Calculated properties

When Ga1 Mo1 Pt1 (Cmmm, orthorhombic) is calculated with PET-OMat-S (machine-learned potential), the volume per atom is 15.5 A^3/atom. We ran rVV10 on Hf1 Nb1 Te8 Zr2 (P2/m, monoclinic) and found that its volume per atom is 30.3 A^3/atom. When Al2 Ir1 Mn2 Pt1 Ru2 (P-4m2, tetragonal) is calculated with SevenNet-0 (machine-learned potential), the volume per atom is 13.9 A^3/atom. When Mo1 S1 Se3 Sn1 (Pm, monoclinic) is calculated with r2SCAN+rVV10, the volume per atom is 23.4 A^3/atom. We ran PET-OMat-S+D3(BJ) (machine-learned potential) on Co1 Fe1 La2 O6 (R-3, rhombohedral) and found that its volume per atom is 11.5 A^3/atom. We ran DFT (PBEsol) on Co1 Ge6 La1 (P4/mmm, tetragonal) and found that its volume per atom is 18.8 A^3/atom. When O6 Si2 Sn1 (C222, orthorhombic) (C222 order with 33% unlike pairs) is calculated with DFT (PBEsol), the volume per atom is 16.0 A^3/atom. We ran r2SCAN0 on Bi2 S2 Se1 (Immm, orthorhombic) and found that its volume per atom is 29.6 A^3/atom. We ran DFT (PBEsol) on VO (vanadium(II) oxide) (F-43m, cubic) (remark: not the ground state; doubtful) and found that its volume per atom is 11.3 A^3/atom. In experiments on VO (Fm-3m), the volume is 8.74 Å³/atom (diffraction). When Al4 Cu5 (I4/mmm, tetragonal) (-1% uniaxial strain along [100]) is calculated with r2SCAN meta-GGA, the volume per atom is 12.8 A^3/atom. We ran optPBE-vdW on Ba1 Ir1 O6 Rh1 (P312, trigonal) and found that its volume per atom is 15.3 A^3/atom. When Al4 Ca2 La1 Si4 Y1 (C2/m, monoclinic) is calculated with DFT (PBEsol), the volume per atom is 21.3 A^3/atom. When Al1 As4 In5 Sb2 (P3m1, trigonal) is calculated with DFT-LDA, the volume per atom is 28.7 A^3/atom. When Ge1 Mn3 (Pm-3n, cubic) is calculated with HSE06 hybrid DFT (remark: doubtful), the volume per atom is 16.4 A^3/atom. We ran CHGNet 0.3.0 (machine-learned potential) on Si1 Sn1 (P-3m1, trigonal) and found that its volume per atom is 27.6 A^3/atom. We ran DFT (PBEsol) on IrAl8 (I4/mmm) (at 10 GPa) and found that its volume per atom is 14.2 A^3/atom. When SiO2 (silicon(IV) oxide) (P21, monoclinic) is calculated with r2SCAN meta-GGA, the volume per atom is 15.0 A^3/atom. Measurements on SiO2 (P3221) find a volume of 12.54 Å³/atom (diffraction). We ran r2SCAN meta-GGA on CaAuBi (P63mc) (+3% biaxial strain in the (0001) plane) and found that its volume per atom is 27.3 A^3/atom. As measured, unstrained CaAuBi (F-43m) has a volume of 26.80 Å³/atom (diffraction). When Ge1 Nb3 O6 (P6322, hexagonal) is calculated with MACE-MPA-0 (machine-learned potential), the volume per atom is 13.9 A^3/atom. When Au4 W1 (I4/m, tetragonal) (-2% uniaxial strain along [100]) is calculated with EAM (force field), the volume per atom is 17.3 A^3/atom. When TaRh2 (Immm) is calculated with PET-OMat-S (machine-learned potential), the volume per atom is 15.4 A^3/atom. We ran SevenNet-0 (machine-learned potential) on Au1 Sb2 U1 (P4/nmm, tetragonal) (+3% biaxial strain in the (001) plane) and found that its volume per atom is 24.4 A^3/atom. We ran rVV10 on C6H6FNO (P21, monoclinic) and found that its volume per atom is 10.2 A^3/atom. When Y4AuAl3 (Pmm2) is calculated with DFT (PBEsol), the volume per atom is 23.7 A^3/atom. We ran rev-vdW-DF2 on MnPS3 (manganese thiophosphate) (C2/m, monoclinic) and found that its volume per atom is 19.9 A^3/atom. When Ba2SrCaTe4 (P2/m) is calculated with PET-OMat-S (machine-learned potential), the volume per atom is 39.8 A^3/atom. We ran r2SCAN meta-GGA on Al1 Au2 Cu5 (I4/mmm, tetragonal) and found that its volume per atom is 13.3 A^3/atom. When Ga1 Mn1 Nb1 Ru1 (F-43m, cubic) is calculated with DFT-LDA, the volume per atom is 13.4 A^3/atom. We ran HSE06 hybrid DFT on Cd1 Mg4 S2 Se3 (I-4m2, tetragonal) and found that its volume per atom is 25.3 A^3/atom. When B1 C1 W4 (P2/c, monoclinic) (-1.5% biaxial strain in the (100) plane) is calculated with CHGNet 0.3.0 (machine-learned potential), the volume per atom is 13.0 A^3/atom. We ran r2SCAN meta-GGA on Co1 Cu1 Ni1 W1 (F-43m, cubic) (remark: doubtful) and found that its volume per atom is 12.2 A^3/atom. When FeSn2 (I4/mcm) (-1.6% biaxial strain in the (001) plane) is calculated with PET-OMat-S (machine-learned potential), the volume per atom is 18.7 A^3/atom. In the lab, unstrained FeSn2 (I4/mcm) shows a volume of 18.92 Å³/atom (295 K, diffraction).